DFT results

Compound & Symmetry & Case & Theory & Remark & Magnetization M [Bohr magnetons per atom] & measured \\
\hline
SrMoF6 & P312 & biaxially strained by +0.8% in the (11-20) plane & mBJ & - & 0.2 & - \\
hexagonal Gd2O2S & P-3m1 & - & HSE06 hybrid DFT & - & 2.8 & - \\
Rb2LiMoF6 & Fm-3m & constrained to the K2LiMoF6 lattice & DFT (PBEsol) & - & 0.3 & - \\
HfCo3Zn2 & P4/mmm & - & r2SCAN meta-GGA & - & 0.5 & - \\
PtVTe3S & P3m1 & - & DFT-LDA & - & 0.3 & - \\
CrPt3 & Pm-3m & constrained to the CrAu3 lattice & DFT (PBEsol) & - & 0.7 & CrPt3 (Pm-3m): net moment 0.63 μB/atom (from the magnetisation, on an annealed alloy) \\
Ir2CoAl3 & P4/mmm & - & r2SCAN+SOC & - & 0.1 & - \\
TiAs & P-6m2 & - & TPSS & - & 0.4 & - \\
FeRu3 & C2/m & - & DFT-LDA & not the ground state & 0.4 & - \\
CoAlGe & P4/nmm & - & PBEsol+SOC & - & 0.1 & - \\
RuCuIr2 & Fm-3m & - & DFT-LDA & - & 0.1 & - \\
FeSi & P63/mmc & - & MN12-SX & - & 1.1 & FeSi (phase not stated): saturation moment per atom 0.1 μB (5 K, disordered alloy, per Fe atom, magnetisation measurements) \\
TaNb2Co6Ga3 & Immm & - & HSE06 hybrid DFT & - & 0.5 & - \\
MnNiPdSe6 & P312 & - & PBEsol+SOC & not the ground state & 0.3 & - \\
Sc2NbVO7 & Cm & - & HLE17 & - & 0.2 & - \\
CaCuF6 & R-3 & biaxially strained by +0.8% in the (0001) plane & r2SCAN meta-GGA & - & 0.1 & - \\